DFT results

Ti₄NbOs₂Cu [P4/mmm] | LDA | formation energy -0.4 eV per atom
chalcopyrite cadmium germanium phosphide | HSE06 | formation energy -0.2 eV per atom; vs experiment: formation enthalpy = -97.2 kJ/mol
CsAu₃S₂ [Cmcm] | r²SCAN+rVV10 | formation energy -0.5 eV per atom
Mg4Ni2PtO8 [I4/mmm] | r²SCAN+U | formation energy -2.1 eV per atom
SrLaAl4 [F-43m] | r²SCAN | formation energy -0.4 eV per atom
NaLiTe [Pnma] | r²SCAN | formation energy -1.2 eV per atom
TlAgS [P2₁3] | r²SCAN+rVV10 | formation energy -0.2 eV per atom; vs experiment: TlAgS (Pnma): formation enthalpy = -72.91 kJ/mol (298 K, EMF)
Rb₂LaLuO₄ [P2/m] | r²SCAN | formation energy -2.9 eV per atom
SrZn₂Sb₂ [P-3m1] | PBE | formation energy -0.5 eV per atom
TlCrO₂ [P2₁/m] | r²SCAN+rVV10 | formation energy -1.8 eV per atom
Hg3O2(SO4) [P-1] | r²SCAN+rVV10 | formation energy -0.9 eV per atom; vs experiment: Hg3O2(SO4) (schuetteite, P3121): formation enthalpy = -932.4 kJ/mol (298.15 K)
GdSeCl [Pmmn] | r²SCAN+rVV10 | formation energy -2.4 eV per atom
Tl₂LuYO₄ [P3m1] | r²SCAN | formation energy -2.6 eV per atom
Na₂Ni₃(PO₄)₂(OH)₂ [C2/m] | r²SCAN | formation energy -1.9 eV per atom
LiMg₂MnO₄ [Imma] | r²SCAN+U | formation energy -2.5 eV per atom
FeRu₂Be₃ [P6₃/mmc] | r²SCAN | formation energy -0.2 eV per atom